* Ti2MoC2N (space group P63/mmc): DFT (r2SCAN) cell volume per atom 9.9 Å³ per atom
* 1T-Ta2CS2: vdW-DF-cx cell volume per atom 15.8 Å³ per atom
* (B3P4H16)(BF4) (space group #1): r²SCAN+rVV10 cell volume per atom 10.5 Å³ per atom
* BaZn3GeN4 (space group Cm): DFT (r2SCAN) cell volume per atom 13.2 Å³ per atom
* Mn2Fe2AsSe2 (space group #11): DFT (r2SCAN) cell volume per atom 17.5 Å³ per atom
* Cu2ZnGeTeS3 (space group #8): DFT (r2SCAN) cell volume per atom 20.5 Å³ per atom
* Cu3Mo2O9 (space group #2): r²SCAN+U cell volume per atom 13.4 Å³ per atom [experiment: Cu3Mo2O9 (Pna21): volume 13.74 Å³/atom (diffraction)]
* VAsO3 (space group R-3): r²SCAN+rVV10 cell volume per atom 13.1 Å³ per atom
* Cu2HgTiTe4 (space group #111): DFT (r2SCAN) cell volume per atom 29.2 Å³ per atom
* KAl3SnP4 (space group #186): r²SCAN+rVV10 cell volume per atom 23.0 Å³ per atom
* CaTiGeO5 (space group #15): HSE06+D3 cell volume per atom 11.8 Å³ per atom
* Li6Zn2In4Ga8Se12S5 (space group #164): r²SCAN+rVV10 cell volume per atom 22.9 Å³ per atom